First-principles data

Task: estimate the PBEsol result for orthorhombic GaAl2P2As (space group Imm2).
Answer: atomic volume 21.1 A^3/atom

Task: estimate the MACE-MPA-0 (machine-learned potential) result for cubic InGa3Sb4 (space group P-43m).
Answer: atomic volume 31.4 A^3/atom

Q: What does r2SCAN+rVV10+SOC give for rhombohedral TiSi4C5 (space group R3m)?
A: The atomic volume is 10.8 A^3/atom.

Q: What does LDA give for monoclinic CdMnCl4 (space group C2/m)?
A: The atomic volume is 22.1 A^3/atom.

Task: estimate the PET-OMat-S (machine-learned potential) result for monoclinic In2GaTe2S2 (space group Pm).
Answer: atomic volume 30.3 A^3/atom

Q: What does PBEsol give for alpha-quartz GeO2 (space group P3_121)?
A: The atomic volume is 13.6 A^3/atom.
When GeO2 (P3121) is measured, the volume is 13.53 Å³/atom (diffraction).

Task: estimate the PBE result for triclinic MgZnGeSiN4 (space group P1).
Answer: atomic volume 11.3 A^3/atom

Q: What does MACE-MPA-0 (machine-learned potential) give for orthorhombic Al3PAsSb (space group Imm2)?
A: The atomic volume is 24.2 A^3/atom.

Q: What does LDA give for Cd2PbO4 (space group Fd-3m)?
A: The atomic volume is 14.2 A^3/atom.

Q: What does PBE give for α-GaF3?
A: The atomic volume is 12.5 A^3/atom.
In experiments on it, the volume is 11.77 Å³/atom (293 K, diffraction).

Q: What does PBEsol+D3(BJ)-ATM give for zinc-blende AlAs (space group F-43m)?
A: The atomic volume is 22.3 A^3/atom.
In experiments on AlAs (F-43m), the volume is 22.67 Å³/atom (diffraction).

Task: estimate the PET-OMat-S (machine-learned potential) result for Na2CdPb (space group F-43m).
Answer: atomic volume 26.5 A^3/atom
As measured, it has a volume of 25.22 Å³/atom (diffraction).

Task: estimate the PBE result for cubic Co4AlSiO8 (space group F-43m).
Answer: atomic volume 9.9 A^3/atom

Q: What does PET-OMAD-S (machine-learned potential) give for trigonal In3As2Sb (space group P3m1)?
A: The atomic volume is 30.3 A^3/atom.

Task: estimate the PBE+D3(BJ) result for rhombohedral TlGaSeTe (space group R3m).
Answer: atomic volume 29.9 A^3/atom

Task: estimate the r2SCAN result for tetragonal CsSeO4 (space group I4_1/amd).
Answer: atomic volume 20.1 A^3/atom

Task: estimate the PBEsol result for alumotantite (AlTaO4).
Answer: atomic volume 10.0 A^3/atom
In the lab, AlTaO4 (Pbcn) shows a volume of 10.06 Å³/atom (diffraction).

Q: What does PBE give for Nb2AlC MAX phase (space group P6_3/mmc)?
A: The atomic volume is 14.7 A^3/atom.

Task: estimate the r2SCAN result for monoclinic Ga6AsSb5 (space group Cm).
Answer: atomic volume 27.8 A^3/atom

Q: What does SevenNet-l3i5 (machine-learned potential) give for tetragonal RbKTc2O8 (space group I-4)?
A: The atomic volume is 19.3 A^3/atom.

Q: What does PET-OMat-S (machine-learned potential) give for monoclinic BaLaBiCl8 (space group C2)?
A: The atomic volume is 27.3 A^3/atom.

Q: What does LDA give for beta-Cu2HgI4 (space group I-42m)?
A: The atomic volume is 30.3 A^3/atom.
In experiments on Cu2HgI4 (I-42m), the volume is 32.45 Å³/atom (diffraction).

Q: What does PBEsol give for monoclinic SnGeSi8C10 (space group Pm)?
A: The atomic volume is 11.1 A^3/atom.

Task: estimate the PBEsol result for Ru (space group Fm-3m).
Answer: atomic volume 13.4 A^3/atom
Measurements on Ru (P63/mmc) find a volume of 13.57 Å³/atom (diffraction).